Q: What does PET-OMAD-S (machine-learned potential) give for a (11-20)-oriented surface of Na3LiS4 (P-6m2) (4.3 Å film)?
A: The surface energy is 0.4 J m-2.

Q: What does rev-vdW-DF2 give for Sn substituting for Sb in half-Heusler NbCoSb (F-43m) (1 in 8) (remark: doubtful: it includes the strain energy of another functional's geometry)?
A: The ΔE_sub is -0.4 eV.

Q: What does PBE+D3(BJ) give for neutral S_i in SnPtSSe3 (P3m1) (24-atom cell, from the pure elements)?
A: The E_form is 1.5 eV.

Task: estimate the WC result for a (11-20)-oriented surface of BaPbH6 (R-3m) (7.2 Å film).
Answer: computed electronic band gap 0.5 eV

Task: estimate the PBE result for Sn3Si (P-4m2).
Answer: frequency of the highest optical mode at Γ in the computed cell 302.4 cm^-1 and ΔH_mix from the Fd-3m end members Si and Sn 111.3 meV atom⁻¹

Q: What does RPBE give for Al2PSb (R3m)?
A: The computed largest gap near E_F is 0.518 eV and the computed gap between the highest occupied and lowest unoccupied levels is 0.518 eV.

Q: What does MACE-MPA-0 (machine-learned potential) give for a (11-20)-oriented surface of RhCo (R-3m) (7.8 Å film)?
A: The surface energy is 2.3 J m-2.

Task: estimate the PW91 result for a (0001)-oriented surface of α-Al2O3 (R-3c) (4.4 Å film).
Answer: computed direct gap E_g,dir 3.367 eV
Experimentally, bulk Al2O3 (α, R-3c) has a band gap of 8.7 eV (single crystal).

Q: What does PBEsol give for Pb_Al in ScAl2As3 (P-6m2) (12.5% Pb)?
A: The a-axis lattice constant is 3.785 Å, the c is 9.407 Å, the average bond length at the dopant site (8 nearest neighbors) is 2.887 Å and the volumetric strain based on volume per atom is 3.863 %.

Q: What does HSE06@PBE give for GaP (C2/m)?
A: The computed electronic band gap is 1.4 eV.
When GaP (phase not stated) is measured, the band gap is 2.26 eV (indirect, approximate).

Task: estimate the PET-MAD-S 1.6 (machine-learned potential) result for a (100)-oriented surface of alpha-RbC2N3 (8.6 Å film).
Answer: surface energy 0.2 J m-2

Q: What does revPBE give for a (001)-oriented surface of alpha-MnS (Fm-3m) (20.4 Å film) (remark: not the ground state; doubtful: it includes the strain energy of another functional's geometry)?
A: The surface energy is 0.2 J m-2.

Task: estimate the PBE result for a (010)-oriented surface of HfTaNbC3 (Imm2) (9.0 Å film).
Answer: work function 3.6 eV

Task: estimate the rVV10 result for a neutral Ge vacancy in SnGeSe2 (Pmc21) (32-atom cell).
Answer: average outward displacement of the defect's nearest neighbors 0.009 Å and largest displacement magnitude among host-lattice atoms 0.359 Å

Q: What does HSE06@PBE give for a (010)-oriented surface of MgZnO2 (Pmc2_1) (17.0 Å film)?
A: The computed direct gap E_g,dir is 3.731 eV.
Measurements on MgZnO2 (alloy, P63mc) find a band gap of 4.5 eV (film).

Task: estimate the AM05 result for a (010)-oriented surface of VMoH (Cm) (7.9 Å film).
Answer: surface energy 3.0 J m-2